Formula, Space group, Case, Theory, Remark, Result, experiment
RuCuP, "F-43m, cubic", -, SevenNet-l3i5 (machine-learned potential), -, cell volume per atom 13.4 Å³/atom, -
rhombohedral Bi₂Te₃, "R-3m, rhombohedral", "-3.6% uniaxial strain along [1-100], other dimensions held", r2SCAN+D3(BJ), without LO-TO splitting, top zone-centre optical mode 152 1/cm, "unstrained Bi2Te3 (tetradymite, R-3m): highest zone-centre phonon 134 cm⁻¹ (Raman spectroscopy)"
WFe₃Si₂, "P4/mmm, tetragonal", -0.75% uniaxial strain along [100], DFT (r2SCAN), -, unit cell dimension c 8.999 Å; ρ_calc 10.25 g/cm³; average nearest-neighbour interatomic distance 2.380 Å; d_min(Fe–first shell) 2.323 Å; distance from iron to the furthest atom in its first coordination sphere 2.720 Å; ⟨ε_⊥⟩ 0.185 %, -
RbCaSbCl₆, "P312, trigonal", -, DFT (r2SCAN), without LO-TO splitting, top zone-centre optical mode 255 1/cm, -
Mg₂LaScMn₄Al₂, "C222, orthorhombic", -, DFT (r2SCAN), doubtful: it includes the strain energy of another functional's geometry, mixing energy relative to MgLaMn₂Al and MgScMn₂Al in the I-4m2 structure 3.381 meV/atom, -
NaGeSb, "P3m1, trigonal", -, WC, -, cell volume per atom 27.9 Å³/atom, -
Zn7S2Se3Te2, R3m, -, DFT (r2SCAN), without LO-TO splitting, top zone-centre optical mode 327 1/cm, -
Rb₂GeCl₂Br₄, "C2/m, monoclinic", -, LAK, doubtful: it includes the strain energy of another functional's geometry, E_form -1.50 eV/atom, -
FeGa2O4, P-3m1, -, PBEsol+DMFT, -, maximum long-time d-shell magnetic moment in the paramagnetic phase 3.873 μ_B; largest instantaneous d-electron local moment 3.895 μ_B, -
HfCuGa₂, "P4/mmm, tetragonal", on the lattice of TaCuGa2, DFT (r2SCAN), -, product of resistivity and electron mean free path in the ab plane 16.44 10⁻¹⁶ Ω m²; product of resistivity and electron mean free path along the c direction 10.43 10⁻¹⁶ Ω m², -
BaFeSeO₆, "P312, trigonal", on the lattice of BaFeTeO6, SevenNet-l3i5 (machine-learned potential), -, lowest zone-centre optic mode frequency (negative when imaginary) 74.02 1/cm, -
Al₂In, "C2/m, monoclinic", -, DFT (r2SCAN), -, K_0 57 GPa, -